With DFT (PBEsol), we obtain for orthorhombic Pb3HfTi2O9 (space group Cmmm, orthorhombic) (remark: doubtful) a hole conductivity effective mass (directional harmonic mean) of 0.465 m0.
With r2SCAN meta-GGA, we obtain for orthorhombic La3NbO7 (space group Cmcm, orthorhombic) (uniaxial strain ε = -2.4% along [100]) a hole conductivity effective mass (directional harmonic mean) of 2.319 m0, an elastic strain energy of 4.798 meV per atom and a longitudinal stress in uniaxial tension (+) or compression (−) of -4.196 GPa.
Calculations on orthorhombic CrTiZrN3 (space group Imm2, orthorhombic) (under biaxial strain of +1% in the (001) plane) with SevenNet-0 (machine-learned potential) yield an atomic volume of 10.5 Å3/atom.
Calculations on wurtzite AlAs (space group P63mc) (on the lattice of GaAs) with GW (G0W0@PBEsol) yield a theoretical bandgap of 2.37 eV. When unstrained AlAs (zinc blende, F-43m) is measured, the band gap is 2.1 eV (photoresponse of surface barrier contact).
Calculations on monoclinic ordered PtGe0.5Si0.5 (space group Pm, monoclinic) (at 2 GPa) with DFT (PBEsol) yield an average DOS within approximately ±0.4 eV of the Fermi level of 0.255 states/eV per atom.
Calculations on rhombohedral CsAsF6 (cesium hexafluoroarsenate) (space group R-3, rhombohedral) (using the CsSbF6 cell parameters) with PBE0 yield a theoretical smallest direct gap of 7.995 eV.
With PET-OMat-S (machine-learned potential), we obtain for hexagonal TaWNi6 (space group P-6m2, hexagonal) a wavenumber of the lowest-lying optical phonon at the Brillouin zone centre (negative if imaginary) of 94.81 cm-1.
Calculations on AlGe2TaO6 (space group Fm-3m) with mBJ yield a theoretical smallest direct gap of 2.894 eV.
Calculations on rhombohedral BiSb3Te6 (space group R3m, rhombohedral) (under biaxial strain of +0.5% in the (0001) plane) with SevenNet-0+D3(BJ) (machine-learned potential) yield an elastic strain energy of 0.232 meV per atom and a mean in-plane stress σ_∥ (positive = tensile) of 0.225 GPa.
Calculations on monoclinic ordered Ga0.2Al0.8Sb (space group Cm, monoclinic) with MACE-MPA-0 (machine-learned potential) yield a wavenumber of the lowest-lying optical phonon at the Brillouin zone centre (negative if imaginary) of 56.15 cm-1.
With r2SCAN meta-GGA, we obtain for monoclinic CoAuNi2Si4 (space group Pm, monoclinic) (under biaxial strain of -3% in the (001) plane) a theoretical bandgap of 0.00 eV.
With r2SCAN meta-GGA, we obtain for TiMoN (space group I41md) an average DOS within approximately ±0.4 eV of the Fermi level of 0.718 states/eV per atom.
Calculations on monoclinic ordered W0.75Mo0.25 (space group P2/m, monoclinic) with DFT (PBEsol) yield a unit-cell edge length a of 2.724 Å, a b of 4.464 Å, a lattice parameter c of 5.222 Å, a density of 17.19 g/cc, an average nearest-neighbor distance ⟨d_NN⟩ of 2.724 Å and a conventional unit-cell parameter β of 99.96 deg.
Calculations on monoclinic LiAsI4 (space group C2/m, monoclinic) with PET-OMAD-S+D3(BJ) (machine-learned potential) (remark: without LO-TO splitting) yield an ω_max(Γ) of 274 cm-1.
Calculations on rhombohedral CdPbSTe (space group R3m, rhombohedral) with TPSS yield an enthalpy of formation of -0.37 eV/atom.
Calculations on rhombohedral HgAlO2 (space group R-3m, rhombohedral) (at 4 GPa) with PET-MAD-S 1.6 (machine-learned potential) yield an atomic volume of 11.2 Å3/atom.